{"compound": "O6PbSrTa2", "space_group": "P4/mmm, tetragonal", "method": "vdW-DF-cx", "remark": "doubtful", "density of electronic states g(E) within roughly 0.2 eV on either side of the Fermi level [states/eV per atom]": 0.371}
{"compound": "CoFeMnPd", "space_group": "Pmmm, orthorhombic", "method": "vdW-DF-cx", "V/N [Å³ per atom]": 12.8}
{"compound": "LaPd2As2", "space_group": "P4/mmm", "method": "PW91", "density of electronic states g(E) within roughly 0.2 eV on either side of the Fermi level [states/eV per atom]": 0.367}
{"compound": "1T-HfSe2", "space_group": "P-3m1, trigonal", "system": "(0001) biaxial strain, ε = -1.5%", "method": "SevenNet-0+D3(BJ) (machine-learned potential)", "lowest zone-centre optic mode frequency (negative when imaginary) [cm^-1]": 105.8}
{"compound": "Ag2CuO2", "space_group": "R-3m, rhombohedral", "method": "DFT (PBE)", "volumetric mass density [g/cm³]": 8.279, "mean distance to the closest neighbouring atom [Å]": 2.219, "cell parameter a [Å]": 3.011, "unit cell dimension c [Å]": 23.85, "average Cu-site bond length (6 nearest neighbors) [Å]": 2.043}
{"compound": "MgO6Sn3Zn2", "space_group": "P3m1, trigonal", "method": "DFT (PBE)", "formation energy [eV per atom]": -1.33}
{"compound": "Ga5P2As2Sb", "space_group": "R3m", "system": "-1.6% biaxial strain in the (10-10) plane", "method": "GFN1-xTB (tight binding)", "E_strained − E_unstrained [meV/atom]": 4.340, "average in-plane stress (tensile positive) [GPa]": -1.868}
{"compound": "MoSeTe", "space_group": "R3m", "system": "+3% shear strain between [1-100] and [0001]", "method": "PBE+D3(BJ)", "static dielectric constant κ": 17.9}
{"compound": "O6RuSr2Ti", "space_group": "P4/mmm, tetragonal", "system": "(001) biaxial strain, ε = +1.5%", "method": "DFT (PBE)", "out-of-plane strain ε_⊥ for the (001) orientation [%]": -0.807}
{"compound": "delafossite CoO2Pd", "system": "-1% [11-20] uniaxial strain", "method": "DFT (PBEsol)", "cell parameter a [Å]": 2.813, "unit cell dimension c [Å]": 17.65, "volumetric mass density [g/cm³]": 8.181, "mean distance to the closest neighbouring atom [Å]": 1.906, "smallest first-neighbour distance of oxygen [Å]": 1.880, "longest O bond length in the first coordination shell [Å]": 1.982, "measured": "unstrained CoO2Pd (delafossite 3R, R-3m): a = 2.831, c = 17.746 Å (hexagonal setting, powder X-ray diffraction)"}
{"compound": "C3Hf5N3Nb", "space_group": "P3m1, trigonal", "method": "MACE-MPA-0 (machine-learned potential)", "bulk modulus K [GPa]": 269}
{"compound": "C", "system": "sheet, -0.8% biaxial strain in its plane", "method": "LCBOP (force field)", "lowest zone-centre optic mode frequency (negative when imaginary) [cm^-1]": 813.9}
{"compound": "Ga2SeTe", "space_group": "P-6m2, hexagonal", "system": "4 GPa", "method": "PET-OMat-S+D3(BJ) (machine-learned potential)", "remark": "without LO-TO splitting", "highest optical phonon frequency at Γ [cm^-1]": 310}
{"compound": "Ta", "space_group": "Im-3m, cubic", "system": "1.5 GPa", "method": "EAM (force field)", "V/N [Å³ per atom]": 17.9, "measured": "Ta (Im-3m) at ambient pressure: volume = 18.01 Å³/atom (diffraction)"}
{"compound": "Ta4VN5", "space_group": "I4/m", "method": "SevenNet-l3i5 (machine-learned potential)", "V/N [Å³ per atom]": 10.5}
{"compound": "B27 BFe", "system": "(001) biaxial strain, ε = +2%", "method": "DFT (PBE)", "net spin moment [μ_B/atom]": 0.60, "measured": "unstrained BFe (BFe type, Pnma): saturation moment per atom = 0.56 μB (bulk magnetic measurements)"}